First-principles data

In experiments on WCs2Br6 (Fm-3m), the volume is 34.34 Å³/atom (diffraction). MACE-MPA-0 (machine-learned potential) predicts that cubic WCs2Br6 (Fm-3m, cubic) has a volume of 37.8 Å³ per atom. hybrid DFT (HSE06) gives orthorhombic AlIn3Sb4 (Pmm2, orthorhombic) a volume of 33.5 Å³ per atom. DFT (PBEsol) predicts that Y2TaNbO8 (P-1) has a volume of 12.1 Å³ per atom. DFT (r2SCAN) gives monoclinic Sc3Se2S2 (C2/m, monoclinic) a volume of 22.3 Å³ per atom. Measurements on C8H6F3NO (P-1) at ambient pressure find a volume of 10.30 Å³/atom (150 K, diffraction). r2SCAN+D3(BJ)-ATM gives C8H6F3NO (P-1) (at 1.5 GPa) a volume of 8.9 Å³ per atom. r2SCAN+SOC gives Pd4AuCuSn2 (Pmmm) (-4.5% biaxial strain in the (001) plane) a volume of 15.7 Å³ per atom. DFT-LDA gives trigonal PbSi4C (P3m1, trigonal) a volume of 17.8 Å³ per atom. MACE-MPA-0 (machine-learned potential) gives SrCu2Si2 (I4/mmm) (at 16 GPa) a volume of 15.3 Å³ per atom. BEEF-vdW gives tetragonal Pt2NbLi (P4/mmm, tetragonal) (+1% equibiaxial strain in (001)) a volume of 15.0 Å³ per atom. DFT (PBEsol) predicts that Ba6Cu5O15 (R32) has a volume of 14.0 Å³ per atom. SevenNet-l3i5 (machine-learned potential) predicts that CaAuGa6 (P4/mmm) (at 5 GPa) (remark: doubtful: it relaxed to a cell whose proportions differ from the given one's by over 8%) has a volume of 19.1 Å³ per atom. TM gives Au2CoSn (P4/mmm) (remark: doubtful: it relaxed to a cell whose proportions differ from the given one's by over 8%) a volume of 17.3 Å³ per atom. BEEF-vdW predicts that Cd2NiC10N4O8H14Cl4 (P-1) has a volume of 13.0 Å³ per atom. MS-PBEl predicts that monoclinic MgSr2BaTe4 (P2/m, monoclinic) has a volume of 37.5 Å³ per atom. r2SCAN+D3(BJ) gives triclinic C12H4F4At2O2 (P-1, triclinic) a volume of 14.1 Å³ per atom. PET-MAD-S 1.6 (machine-learned potential) gives AgCdAlTe3 (Cm) a volume of 32.2 Å³ per atom. Experiment gives CoTaTe2 (P21/c) at ambient pressure a volume of 22.21 Å³/atom (298 K, diffraction). r2SCAN+D3(BJ) predicts that monoclinic CoTaTe2 (P2_1/c, monoclinic) (P = 4.5 GPa) has a volume of 20.5 Å³ per atom. DFT (r2SCAN) predicts that Ag3Ga (Pm-3m) has a volume of 16.9 Å³ per atom. In experiments on unstrained Fe3UB2 (P6/mmm), the volume is 11.04 Å³/atom (diffraction). DFT (r2SCAN) predicts that hexagonal Fe3UB2 (P6/mmm, hexagonal) (+4.5% equibiaxial strain in (0001)) has a volume of 11.1 Å³ per atom. HSE06+D3 predicts that Hf2TiSe6 (C2/m) (+1% uniaxial strain along [010]) has a volume of 24.6 Å³ per atom. hybrid DFT (HSE06) predicts that tetragonal InFeHf2 (P4/mmm, tetragonal) has a volume of 18.6 Å³ per atom. r2SCAN+rVV10 gives trigonal Mn2GeBr6 (P-31m, trigonal) (P-31m atomic arrangement with 67% mixed pairs) a volume of 27.5 Å³ per atom. DFT (PBEsol) gives tetragonal Zn2Sn2SeTe3 (I4/mmm, tetragonal) a volume of 25.9 Å³ per atom. r2SCAN+D3(BJ) gives rhombohedral Sb4Se3 (R-3m, rhombohedral) (-3% equibiaxial strain in (0001)) a volume of 28.1 Å³ per atom. DFT (PBEsol) predicts that monoclinic Si4Se5S (C2/m, monoclinic) has a volume of 19.9 Å³ per atom. rev-vdW-DF2 predicts that rhombohedral Pt2Se3 (R-3m, rhombohedral) (-1% equibiaxial strain in (0001)) has a volume of 20.1 Å³ per atom. Experiment gives C4N5S3 (P-1) at ambient pressure a volume of 14.26 Å³/atom (293 K, diffraction). HSE06+D3(BJ) predicts that triclinic C4N5S3 (P-1, triclinic) (P = 3 GPa) has a volume of 11.9 Å³ per atom. Experiment gives Cu2P2O7 (C2/m) a volume of 10.91 Å³/atom (diffraction). DFT (r2SCAN) gives monoclinic Cu2P2O7 (P2_1/c, monoclinic) a volume of 10.8 Å³ per atom. DFT (r2SCAN) gives Zr3In2Ga (P4/mmm) a volume of 20.9 Å³ per atom. SCAN+rVV10 gives trigonal Al3GaAsSb3 (P3m1, trigonal) a volume of 27.6 Å³ per atom. When PtV (P4/mmm) is measured, the volume is 14.08 Å³/atom (diffraction). DFT-LDA gives B19 PtV a volume of 13.5 Å³ per atom. rVV10 gives orthorhombic MoS3 (Cmcm, orthorhombic) a volume of 22.5 Å³ per atom.